Computed values

With rVV10, we obtain for tetragonal copper iron diselenide (P-42m, No. 111) a spin moment at the Fe site of 2.69 Bohr magnetons. Calculations on cubic titanium(IV) bromide (Pa-3, No. 205) with r2SCAN-L yield a computed minimum direct band gap of 2.82 eV. With CAM-B3LYP, we obtain for rhombohedral cesium tribromogermanate (geometry: r2SCAN-rVV10) a computed minimum direct band gap of 4.06 eV. Measurements on Rh2S3 (Pbcn) find a formation enthalpy of -262.47 kJ/mol (298 K). Calculations on bowieite (dirhodium trisulfide) (based on the r2SCAN crystal structure) with RPA yield a formation energy from the elements of -0.55 eV atom⁻¹. As measured, SnSe (Pnma) has a bulk modulus of 31.1 GPa (alpha-SnSe, GeS type, orthorhombic Pnma, synchrotron powder XRD in DAC). Calculations on alpha-stannous selenide (Pnma, No. 62) with DFT (r2SCAN) yield a bulk elastic modulus of 24 GPa. Calculations on hexagonal Lu5Si3 (P6_3/mcm, No. 193) with r2SCAN+D4 yield a formation energy from the elements of -0.77 eV atom⁻¹. As measured, Ga5Ba4LiSe12 (P-421c) has a volume of 27.35 Å³/atom (93 K, diffraction). With r2SCAN0, we obtain for tetragonal Ga5Ba4LiSe12 (P-42_1c, No. 114) a volume of 27.8 Å³/atom. In experiments on CeSi (Pnma), the saturation moment per atom is 0.875 μB (orthorhombic FeB-type, single crystal). Calculations on orthorhombic cerium monosilicide (Pnma, No. 62) with MS2 (remark: in its own antiferromagnetic order) yield a total magnetic moment per atom of 0.00 μB per atom. With vdW-DF-cx, we obtain for orthorhombic dimanganese silicate (Pnma, No. 62) a computed VBM–CBM gap of 1.36 eV. Calculations on bismuthinite (bismuth sulphide) with DFT (r2SCAN) (remark: the highest of several in any direction) yield a long-wavelength LO phonon frequency ωLO of 305 cm-1. With LAK, we obtain for 1:2 ordered perovskite barium magnesium tantalum oxide a formation energy from the elements of -3.33 eV atom⁻¹. In the lab, Tm (P63/mmc) shows a bulk modulus of 44.5 GPa (CRC handbook value). Calculations on hcp Tm (P63/mmc) with AM05 yield a bulk elastic modulus of 48 GPa. Measurements on MnCr2S4 (Fd-3m) find an ordered moment of 4.7 μB (for Mn, at 4.2 K, by neutron diffraction) and an ordered moment of 3 μB (powder, for Cr, 4.2 K, neutron diffraction). With PBE+D3, we obtain for spinel manganese thiochromite (Fd-3m, No. 227) (remark: D3 may have made this false) a spin moment at the Mn site of 3.78 Bohr magnetons and a spin moment at the Cr site of 2.50 Bohr magnetons. In the lab, NaF (Fm-3m) shows a formation enthalpy of -573.6 kJ/mol (villiaumite, 298 K). With HSEsol, we obtain for rock-salt NaF (Fm-3m) a formation energy from the elements of -2.83 eV atom⁻¹. In the lab, BaS (Fm-3m) shows a = 6.37 Å (rocksalt, 298 K). Calculations on B1 barium monosulfide with B3LYP yield an a of 6.499 Å. With DFT (LDA), we obtain for beta-triniobium octabromide a formation energy from the elements of -1.00 eV atom⁻¹. With r2SCAN-L, we obtain for Cr3Si-type triniobium aluminide a total magnetic moment per atom of 0.00 μB per atom. In the lab, TlGaSe2 (C2/c) shows a = 10.772, b = 10.771, c = 15.636 Å (monoclinic layered, literature crystal structure, on the paper's own axes). Calculations on monoclinic TlGaSe2 (C2/c) with LAK yield an a of 11.062 Å, a unit-cell parameter b of 11.037 Å, a lattice constant c of 16.192 Å and a crystallographic angle β of 100.12 °. Calculations on orthorhombic CdHgSBr (Cmmm, No. 65) with B3LYP yield an a of 9.988 Å, a unit-cell parameter b of 18.195 Å and a lattice constant c of 5.493 Å. Experimentally, TlBiS2 (R-3m) has a band gap of 0.4 eV. Calculations on TlBiS2 (R-3m) with r2SCAN0 yield a computed VBM–CBM gap of 1.74 eV. When Cu2ZnGeSe4 (I-42m) is measured, the volume is 21.73 Å³/atom (diffraction). With BEEF-vdW, we obtain for Cu2ZnGeSe4 (I-4) a volume of 23.2 Å³/atom. With HSEsol, we obtain for 211 MAX phase AlTi2C a C33 of 314 GPa, a C44 of 129 GPa and a C66 of 142 GPa. As measured, BAs (F-43m) has a highest zone-centre phonon of 698 cm⁻¹ (zinc blende, single crystal, 294 K, Raman spectroscopy). Calculations on cubic boron monoarsenide with rev-vdW-DF2 (remark: without LO-TO splitting) yield a highest-frequency Γ mode without LO–TO splitting of 680 cm-1. In the lab, CoAl (Pm-3m) shows a formation enthalpy of -26.4 kcal/mol (298 K). Calculations on B2 cobalt monoaluminide (Pm-3m, No. 221) with LAK yield a formation energy from the elements of -0.41 eV atom⁻¹.